Calculated properties

DFT-PBEsol run on Ge1 O4 Zr1 (P4/nbm) finished: cell volume per atom = 10 Å^3/atom [measured: Ge1 O4 Zr1 (I41/a): volume = 10.41 Å³/atom (diffraction)]
MACE-MPA-0 (machine-learned potential) run on Hf6 N8 Ta1 Zr1 (Fmm2) finished: cell volume per atom = 12 Å^3/atom
DFT-PBEsol run on Ca2 O6 Sn1 Zr1 (Fm3̄m) finished: cell volume per atom = 13 Å^3/atom
PBE+D3(BJ) run on rhombohedral SbI₃ (R3̄) finished: cell volume per atom = 40 Å^3/atom [measured: volume = 42.20 Å³/atom (diffraction)]
DFT (LDA) run on CoI2 (P-3m1), at 2 GPa finished: cell volume per atom = 24 Å^3/atom
DFT-PBEsol run on Mg3 O4 Zn1 (P4/mmm) finished: cell volume per atom = 9 Å^3/atom
PET-MAD-S 1.6 (machine-learned potential) run on O8 Pb1 Si2 Sn1 (Imm2), at 5 gigapascals finished: cell volume per atom = 10 Å^3/atom
DFT-PBEsol run on CoNiCuAl (I-4m2) finished: cell volume per atom = 11 Å^3/atom